First-principles data

Crystal, Space group, System, observed, Functional, Remark, Result
Sc2N, R-3m, -, -, PBEsol, -, "electronic density of states near the Fermi level (within about 0.2 eV) 0.861 states/eV per atom; shear modulus (VRH average) 48.54 GPa; Young's modulus (Voigt–Reuss–Hill average) 125.9 GPa; Drude ħω_p (rms average over x, y and z) 3.012 eV; Drude ħω_p (ab-plane component) 3.474 eV; ħω_p,c 1.757 eV"
Pd2Ag3, C2/m, -, -, PBEsol, -, Debye temperature Θ_D from the average sound velocity 278.0 K
Pt7Ga, Fm-3m, constrained to the Rh7Ga lattice, -, PBEsol+SOC, doubtful, electronic density of states near the Fermi level (within about 0.2 eV) 0.967 states/eV per atom
RuNi3Si2, P4mm, -, -, MACE-MPA-0 (machine-learned potential), without LO-TO splitting, highest phonon wavenumber at q = 0 (without LO–TO splitting) 372 cm^-1
HfTiN2S, I4mm, -, -, PBEsol, without LO-TO splitting, highest phonon wavenumber at q = 0 (without LO–TO splitting) 675 cm^-1
Na2CdCl4, Cmmm, -, -, LDA, -, formation energy from the elements -1.9 eV per atom
Si4C3Ge, I-42m, 2.5 GPa, -, r²SCAN, without LO-TO splitting, highest phonon wavenumber at q = 0 (without LO–TO splitting) 750 cm^-1
yttrium orthovanadate, I41/amd, (001) plane strained biaxially by -4.5%, unstrained YVO4 (I41/amd): band gap 3.8 eV, PBEsol+U, -, calculated smallest valence-to-conduction band gap at the same k-point 2.962 eV
ordered Si0.5Sn0.5O2, Cmmm, -, -, DD-RSH-CAM, -, calculated smallest valence-to-conduction band gap at the same k-point 5.864 eV
ordered Mg0.75Hg0.25Se, P-43m, -, -, PET-OMAD-S (machine-learned potential), -, compression modulus 47 GPa
ordered GaP0.5Sb0.5, P3m1, "uniaxial strain ∥ [1-100]: +1%, transverse dimensions constant", -, optB88-vdW, -, electronic density of states near the Fermi level (within about 0.2 eV) 0.043 states/eV per atom
Sc2O2Se, P-3m1, -, -, r²SCAN, -, atomic volume 14 Å3/atom
NbIrCo, P63/mmc, 4 GPa, -, optB86b-vdW, -, electronic density of states near the Fermi level (within about 0.2 eV) 0.799 states/eV per atom
Hf3TaPd2, P4mm, -, -, PBEsol, doubtful: two programs disagree under PBEsol, ρλ along the c-axis 21.48 10⁻¹⁶ Ω m²
Y2RuNi3, R-3m, -, -, TM, -, electronic density of states near the Fermi level (within about 0.2 eV) 0.880 states/eV per atom
Zr3N2, R-3m, "uniaxial strain ∥ [1-100]: +2.4%, transverse dimensions constant", -, r2SCAN+SOC, -, electronic density of states near the Fermi level (within about 0.2 eV) 0.427 states/eV per atom
Li2BeSiSe4, I-4, -, -, PBEsol, -, static dielectric constant 8
Li3CrMo2O6, C2/m, -, -, LDA, not the ground state; doubtful: it includes the strain energy of another functional's geometry, formation energy from the elements -2.2 eV per atom
GaAl3N3P, Amm2, -, -, r2SCAN+D3(BJ), -, formation energy from the elements -0.9 eV per atom
MgHfCu4, F-43m, -, -, HSE06, without LO-TO splitting, highest phonon wavenumber at q = 0 (without LO–TO splitting) 301 cm^-1
Al2B3N5, Imm2, (001) plane strained biaxially by -2%, -, TM, -, strain-induced change in total energy 10.74 meV atom⁻¹; average of the two in-plane principal stresses (tension taken as positive) -11.36 GPa
LiAg, Fd-3m, -, LiAg (Pm-3m): volume 15.90 Å³/atom (diffraction), PBEsol, -, atomic volume 16 Å3/atom
MnAlPb, I4mm, -, -, HSE06, doubtful: it relaxed to a cell whose proportions differ from the given one's by over 8%; without LO-TO splitting, highest phonon wavenumber at q = 0 (without LO–TO splitting) 204 cm^-1
ordered BaZn0.5Cd0.5, P4/mmm, -, -, WC, -, calculated band-gap energy 0.0 eV